Fe₂Mo [No. 194], -0.75% (112̄0) biaxial strain by DFT (PBEsol) => unit-cell edge length c 7.577 Å, theoretical density 9.901 g/cc, ⟨d_NN⟩ 2.399 Å, shortest Fe–X distance (X in the first shell) 2.238 Å, longest Fe bond length in the first coordination shell 2.375 Å, (112̄0) out-of-plane strain 0.557 % [measured: unstrained Fe2Mo (P63/mmc): a = 4.73, c = 7.76 Å (powder)]
Ga₂SnTe [No. 122], +1.5% strain applied along the [100] axis by DFT (r2SCAN) => unit-cell edge length c 12.44 Å, theoretical density 5.320 g/cc, ⟨d_NN⟩ 2.661 Å, shortest Te–X distance (X in the first shell) 2.759 Å, longest Te bond length in the first coordination shell 2.766 Å, average transverse strain -0.470 %
NiRu₇ [No. 187], -1% (101̄0) biaxial strain by DFT (r2SCAN) => unit-cell edge length c 4.191 Å, theoretical density 12.16 g/cc, ⟨d_NN⟩ 2.591 Å, shortest Ru–X distance (X in the first shell) 2.573 Å, longest Ru bond length in the first coordination shell 2.791 Å, (101̄0) out-of-plane strain 0.787 %
C₂H₁₂Ga₂N₂ [No. 14] by r²SCAN+D3(BJ) (remark: doubtful) => unit-cell edge length c 10.80 Å, angle β between the conventional lattice vectors a and c 116.3 deg
ordered GaSe₀.₆₂₅S₀.₃₇₅ [No. 156], -1% (0001) biaxial strain by r²SCAN+D3(BJ) (remark: doubtful) => unit-cell edge length c 31.84 Å, (0001) out-of-plane strain 0.394 %
HgMg4Se2Te3 [R3m], +1.6% uniaxial strain along [11-20] by DFT (r2SCAN) => unit-cell edge length c 54.25 Å, theoretical density 4.463 g/cc, ⟨d_NN⟩ 2.698 Å, shortest Hg–X distance (X in the first shell) 2.685 Å, longest Hg bond length in the first coordination shell 2.803 Å, average transverse strain -0.541 %
Co2ZrSi2 [I4/mmm], -1.5% biaxial strain in the (100) plane by DFT (r2SCAN) => unit-cell edge length c 9.456 Å, theoretical density 6.761 g/cc, ⟨d_NN⟩ 2.336 Å, shortest Co–X distance (X in the first shell) 2.202 Å, longest Co bond length in the first coordination shell 2.223 Å, (100) out-of-plane strain 1.130 %
TiNiGe [No. 189], +0.8% (101̄0) biaxial strain by DFT (r2SCAN) => unit-cell edge length c 3.728 Å, theoretical density 7.168 g/cc, ⟨d_NN⟩ 2.462 Å, shortest Ni–X distance (X in the first shell) 2.369 Å, longest Ni bond length in the first coordination shell 2.981 Å, (101̄0) out-of-plane strain -0.722 % [measured: unstrained TiNiGe (NiTiSi type, Pnma): density 7.11 g/cm³ (293 K, X-ray density, X-ray diffraction)]